When I substituting for Te (site 2 of 3) in Sc2TeSe in P3m1 (1 in 9) is calculated with PBE+D3(BJ), the ΔE_sub is 0.56 eV.
We ran revPBE on CuPt intermetallic in P4/mmm, no. 123 and found that its GH is 55.91 GPa, its Young's modulus (Voigt–Reuss–Hill average) is 151.8 GPa, its Voigt-Reuss-Hill Poisson ratio ν_VRH is 0.358, its longitudinal acoustic velocity (polycrystalline average) is 4.078 km/s, its polycrystalline shear wave velocity is 1.919 km/s and its Debye characteristic temperature from elastic data is 265.9 K. In experiments on CuPt (R-3m), the Debye temperature is 314 K (from the low-temperature heat capacity, on a sample with 50.44 at.% Pt).
When CaCu5-type LaCu5 in P6/mmm is calculated with RPBE (remark: doubtful: it includes the strain energy of another functional's geometry), the enthalpy of formation is -0.15 eV atom⁻¹. As measured, it has a formation enthalpy of -75.7 kJ/mol (298 K).
When a neutral Se interstitial in Cd3Hg3Se5Te in P3m1 (36-atom cell, from the pure elements) is calculated with SevenNet-0+D3(BJ) (machine-learned potential), the defect formation enthalpy ΔHf is 0.40 eV.
When BiSeBr in Pnma is calculated with GGA-PBEsol, the average electron effective mass is 0.28 m_0.
When the (10-10) facet of Mg3SSe2 in P-3m1, no. 164 (13.1 Å slab) is calculated with r²SCAN, the mean nearest-neighbour (NN) spacing is 2.534 angstrom, the geometric slab thickness excluding atomic radii is 12.51 angstrom and the shortest interatomic distance is 2.337 angstrom.
We ran r²SCAN on HfTiN2 in P4/mmm (remark: doubtful: it includes the strain energy of another functional's geometry) and found that its alloy formation enthalpy from the Fm-3m parent compounds HfN and TiN is 15.10 meV per atom.
When the (010) facet of calcium manganese oxide (Ca3MnO4) in C2/m, no. 12 (6.6 Å slab) is calculated with PBE+U, the CBM depth below vacuum is 0.84 eV.
When a neutral V_O center (next to 1 Zr) in lead zirconium titanium oxide (Pb2ZrTiO6) in I4mm, no. 107 (30-site supercell, all Δμ = 0 relative to the elemental phases) is calculated with MACE-MPA-0 (machine-learned potential), the defect formation enthalpy ΔHf is 4.78 eV.
We ran HSEsol on Nb2AsP in Pc, no. 7 and found that its theoretical Eg is 0.00 eV.
When a sheet of WMoS2Se2 in Cm, no. 8 (2L) is calculated with HSE06@PBE, the theoretical direct gap Eg,dir is 2.008 eV. Experimentally, WMoS2Se2 (alloy, P63/mmc) has an optical gap of 1.74 eV (nanostructure, UV-Vis absorbance).
We ran GGA-PBEsol on chalcopyrite AgGaTe2 and found that its theoretical direct gap Eg,dir is 0.281 eV. Experimentally, it has a band gap of 1.32 eV (chalcopyrite, 298 K, direct).
When a (010) film of scandium indium nitride (ScInN2) (approx. thickness 9 Å, Al instead of the outermost Sc) is calculated with GGA-PBEsol, the theoretical Eg is 0.80 eV.
We ran GGA-PBE on the (11-20) facet of In5P3As2 in R3m, no. 160 (8.6 Å slab) and found that its CBM depth below vacuum is 4.07 eV.
We ran vdW-DF-cx on a P_O center (site 1 of 2) in manganese chromium oxide (MnCr2O4) in I4_1md, no. 109 (1/16 substitution) (remark: doubtful: it includes the strain energy of another functional's geometry) and found that its ΔE_sub is 5.13 eV.
We ran LDA on cadmium mercury telluride (CdHg2Te3) in P3m1, no. 156 and found that its theoretical Eg is 0.00 eV.